Within PBE, AuInSb<sub>2</sub> (P-4m2, No. 115) is found to have a lowest optical phonon at the zone centre (negative if imaginary) of 35.30 cm⁻¹. germanium(IV) oxide (GeO<sub>2</sub>) (P6<sub>2</sub>22, No. 180) (on the lattice of TiO2) was studied in PBEsol, where its lowest optical phonon at the zone centre (negative if imaginary) equals 88.15 cm⁻¹ and its mean electronic relative permittivity equals 3.136. Measurements on unstrained GeO2 (P42/mnm) find an electronic permittivity of 4.4 (along c).